Calculated properties

DFT-PBEsol predicts that a Sn atom occupying an In lattice site in trigonal In3Ag2RhLa3 (space group P31m, #157) (substitution level 1/9) has a substitutional energy of -0.51 eV. DFT-r2SCAN predicts that the (11-20) surface plane of trigonal CoLiNa2H6 (space group P-3m1, #164) (7.5 Å thick layer) has a VBM depth below vacuum of 4.54 eV. DFT-HSE06 predicts that the (100) surface plane of tetragonal Al4Mo (space group I4/m, #87) (9.8 Å thick layer) (remark: doubtful: it includes the strain energy of another functional's geometry) has a specific surface energy of 1.90 J/m2. When NiCl2 (CdCl2 type, R-3m) is measured, the ordered moment is 2.11 μB (for Ni). rVV10 gives hexagonal NiCl2 (space group P63mc, #186) a directional harmonic mean hole mass ⟨1/mh*⟩⁻¹ of 1.249 m_e and a largest local spin magnetic moment μ_spin of 1.488 μ_B. DFT-r2SCAN predicts that the (10-10) surface plane of hexagonal Au2PdLa3Mg3 (space group P-62m, #189) (13.4 Å thick layer) has a mean nearest-neighbour (NN) spacing of 2.923 Å, a slab thickness between the outermost nuclei of 12.06 Å and a shortest interatomic distance d_min of 2.725 Å. r2SCAN+SOC predicts that the (100) surface plane of tetragonal AuNb8 (space group I4/mmm, #139) (19.3 Å thick layer) has an E_vac − EF of 3.80 eV. DFT (LDA) gives a 2D slab of monoclinic ZrHfSe2Te2 (space group Pm, #6) (number of layers: 1) (remark: doubtful: it includes the strain energy of another functional's geometry) a formation energy per atom of -1.04 eV atom⁻¹. PET-OMAD-S (machine-learned potential) gives the (110) surface plane of tetragonal AlWTaTi (space group P4mm, #99) (11.5 Å thick layer) a specific surface energy of 2.43 J/m2. Measurements on GeTe (Fm-3m) find a volume of 26.81 Å³/atom (diffraction). vdW-DF gives orthorhombic GeTe (space group Fmmm, #69) (remark: doubtful: it relaxed to a cell whose proportions differ from the given one's by over 8%) a volume per atom of 34.1 Å^3/atom. r2SCAN+D3(BJ) predicts that rhombohedral H3SeBr (space group R3m, #160) (remark: doubtful: it relaxed to a cell whose proportions differ from the given one's by over 8%) has a volume per atom of 16.0 Å^3/atom. In the lab, P2S3 (phase not stated) shows a formation enthalpy of -19.2 kcal/mol, or -0.167 eV/atom (relative to white phosphorus). PET-OMat-S+D3(BJ) (machine-learned potential) predicts that P2S3 (space group P21/c) has a formation energy per atom of -0.24 eV atom⁻¹. PET-OMat-S (machine-learned potential) gives a Ca atom occupying a Pd lattice site (site 2 of 2) in D022 InPd3 (substitution level 1/24) a substitutional energy of -0.26 eV. DFT-HSE06 gives a (100)-cut slab of AgBS2 (≈13-Å-thick layer with the outermost S substituted by O, indices in the ordered crystal's lattice basis) an EA of 3.94 eV. DFT-PBEsol gives a (100)-cut slab of PtTe5 (approx. thickness 10 Å, Se instead of the outermost Te) a mean nearest-neighbour (NN) spacing of 2.604 Å, a thickness between the outermost atoms of 7.519 Å and a dNN between a substituted site and the rest of the film of 2.478 Å. DFT-r2SCAN gives a Li atom occupying a Ni lattice site in γ-Ni2SiO4 (substitution level 1/8) a total spin magnetic moment of the cell of 13.06 μ_B and a largest local spin magnetic moment μ_spin of 1.640 μ_B. DFT-PBEsol gives the (10-10) surface plane of trigonal NiPtCo2Fe2 (space group P-3m1, #164) (14.0 Å thick layer) a specific surface energy of 2.47 J/m2. DFT-r2SCAN predicts that cubic Cu4ZrLi (space group F-43m, #216) has a formation energy per atom of -0.11 eV atom⁻¹. HISS predicts that a Cd atom occupying a Cu lattice site in monoclinic CuPdHf6 (space group C2/m, #12) (substitution level 1/4) has a near-Fermi-level density of states (DOS, window half-width ≈ 0.4 eV) of 0.713 states/eV per atom. DFT-PBEsol predicts that triclinic UBa2Na2O2S4 (space group P-1, #2) has an a-axis length of 6.321 Å, a cell length b of 6.692 Å and a c-axis lattice parameter of 6.739 Å. DFT-HSE06 predicts that the (010) surface plane of monoclinic Nb2CaO6 (space group C2/m, #12) (7.6 Å thick layer) has an EA of 2.34 eV. DFT-HSE06 gives a Cd atom occupying an In lattice site in rhombohedral Ga5InBAs7 (space group R3m, #160) (substitution level 1/4) a calculated gap between the highest occupied and lowest unoccupied levels of 0.000 eV. N12 gives a neutral N vacancy (site 5 of 5) in Ga2Al3N5 (space group R3m) (40-atom cell, from the pure elements) (remark: doubtful: it includes the strain energy of another functional's geometry) a ΔEf of 4.82 eV. DFT-HSE06 predicts that the (100) surface of CoPt2 (space group I4/mmm) (5.4 Å film) (remark: doubtful: it includes the strain energy of another functional's geometry) has a specific surface energy of 2.01 J/m2. As measured, V (bcc, Im-3m) has a mean surface energy of 2.5 J/m². DFT-r2SCAN predicts that the (0001) surface of V (space group Im-3m) (10.6 Å film) has a specific surface energy of 2.95 J/m2.